DFT results

[r²SCAN] YAgZnAsP in P3m1: volume = 20.2 A^3/atom
[r²SCAN] CaB2O4 in C2: volume = 10.9 A^3/atom [experiment: CaB2O4 (Pccn): volume = 10.35 Å³/atom (diffraction)]
[r²SCAN+rVV10] ZnSeO3 in R-3: volume = 13.0 A^3/atom [experiment: ZnSeO3 (Pbca): volume = 13.40 Å³/atom (diffraction)]
[rev-vdW-DF2] AsSCl in P2₁/c: volume = 24.0 A^3/atom
[r²SCAN+rVV10] CsGaTeSe in C2/m: volume = 37.0 A^3/atom
[r²SCAN+rVV10] Na₂(BF₄)F in I4₁/amd: volume = 13.0 A^3/atom
[r²SCAN+rVV10] Cs₂Cu₂HfSe₄ in C222: volume = 27.9 A^3/atom
[r²SCAN+rVV10] RbGaBr₃ in P2₁/c: volume = 34.8 A^3/atom